Calculated properties

Task: estimate the PET-OMAD-S+D3(BJ) (machine-learned potential) result for zirconium tetraiodide (C2/c, no. 15) ((001) in-plane biaxial strain of -0.75%).
Answer: atomic volume 34.5 Å³/atom

Q: What does PET-MAD-S 1.6 (machine-learned potential) give for Hf₂CN (P4/mmm, no. 123) (-2.4% biaxial (001) strain at constant perpendicular cell length) (remark: without LO-TO splitting)?
A: The highest phonon wavenumber at q = 0 (without LO–TO splitting) is 568 cm⁻¹.

Task: estimate the PET-MAD-S 1.6 (machine-learned potential) result for chalcostibite-type copper antimony diselenide ((010) in-plane biaxial strain of +1.2%).
Answer: atomic volume 24.6 Å³/atom

Task: estimate the DFT-PBE result for Ti₃V₃C₂N₄ (C2/m, no. 12) ((001) in-plane biaxial strain of +1.2%).
Answer: atomic volume 9.5 Å³/atom

Q: What does DFT-PBEsol give for the manganese mercury selenide MnHgSe₂ (R3m, no. 160) (remark: not the ground state; doubtful: it includes the strain energy of another functional's geometry)?
A: The formation energy is -0.19 eV/atom.

Q: What does PET-OMAD-S (machine-learned potential) give for Sr₃Hg intermetallic (Fm-3m, no. 225) (at the lattice parameters of Sr₃In)?
A: The lowest zone-center optical phonon frequency (negative if imaginary) is 18.21 cm⁻¹.

Experimentally, GaN (P63mc) has a highest zone-centre phonon of 692 cm⁻¹ (300 K, inelastic x-ray scattering).
Task: estimate the revPBE+D3 result for wurtzite GaN (P63mc) (remark: without LO-TO splitting).
Answer: highest phonon wavenumber at q = 0 (without LO–TO splitting) 700 cm⁻¹

Q: What does optB88-vdW give for the tantalum niobium nitride Ta₂Nb₃N₅ (R-3m, no. 166) (external pressure of 20 GPa)?
A: The DOS within ~0.2 eV of EF is 0.430 states/eV per atom.

Task: estimate the DFT-PBE result for bcc aluminum (external pressure of 2 GPa).
Answer: DOS within ~0.2 eV of EF 0.414 states/eV per atom, mean carrier speed at the Fermi energy 16.36 10⁵ m/s, elastic stiffness constant C11 53.32 GPa, elastic stiffness constant C12 89.96 GPa and elastic stiffness constant C44 45.57 GPa

In experiments on unstrained Se (P3121), the band gap is 1.8 eV (298 K).
Task: estimate the HSE06@PBE result for gray selenium (+2% uniaxial deformation along [11-20]).
Answer: computed energy gap 1.56 eV

Task: estimate the DFT-PBEsol result for the vanadium selenide V₂Se₅ (Pbam, no. 55) (external pressure of 3 GPa).
Answer: total magnetic moment per atom 0.22 Bohr magnetons per atom

Q: What does DFT-PBE give for thortveitite-type indium disilicate (+2.25% biaxial (100) strain at constant perpendicular cell length)?
A: The average nearest-neighbor distance is 1.752 Å, the shortest bond length from In to its first coordination sphere is 2.187 Å and the longest In–neighbour distance in the first coordination sphere is 2.311 Å.

Q: What does PBE+D3(BJ) give for KYF₂I₂ (R3m, no. 160)?
A: The directional harmonic mean hole mass ⟨1/mh*⟩⁻¹ is 0.786 m₀, the VRH shear modulus G is 7.41 GPa, the E_Hill is 20.06 GPa, the elastic stiffness constant C11 is 35.07 GPa and the elastic stiffness constant C12 is 22.92 GPa.

Task: estimate the DFT-PBE result for Rb2IBr (P4/mmm).
Answer: bulk modulus B0 12 GPa

In experiments on ZrO2 (monoclinic, P21/c), the smallest direct gap is 5.3 eV (electron energy loss spectroscopy).
Task: estimate the GW (G0W0@LDA) result for fluorite zirconium oxide.
Answer: computed lowest direct bandgap 5.489 eV

In experiments on GeO2 (rutile, P42/mnm), the band gap is 4.68 eV (10 K, optical absorption).
Task: estimate the DFT-PBE result for germanium oxide (Cc, no. 9).
Answer: computed energy gap 3.34 eV